1. AuCuO₄Br₂, 2D form: GGA-PBE electron affinity χ 5.80 eV
2. PbSrZr2O6 [Amm2]: GGA-PBE ρ 6.424 g/cm³, mean nearest-neighbour distance 2.142 angstrom, a 8.348 angstrom, cell length b 5.901 angstrom, c lattice constant 6.016 angstrom, ⟨d⟩ from the Pb site to its 12 NNs 3.011 angstrom
3. rock-salt HfN [#225], at 3 GPa: SCAN cell volume per atom 11.2 Å^3/atom [experiment: HfN (Fm-3m) at ambient pressure: volume = 11.53 Å³/atom (diffraction)]
4. WC-type NbN: GGA-PBEsol density of states within about 0.2 eV of the Fermi energy 0.119 states/eV per atom, directionally averaged bare plasma frequency 1.639 eV, ωp (basal plane) 1.738 eV, ωp ∥ c 1.420 eV, bulk resistivity × MFP, directional mean 58.73 10⁻¹⁶ Ω m², basal-plane ρλ 52.61 10⁻¹⁶ Ω m² [experiment: NbN (Fm-3m): plasma energy = 8.89 eV (film, Drude-Lorentz fit to a published dielectric function), plasma energy = 9.15 eV (film, Drude-Lorentz fit to a published dielectric function), plasma energy = 10.6 eV (film, ellipsometry)]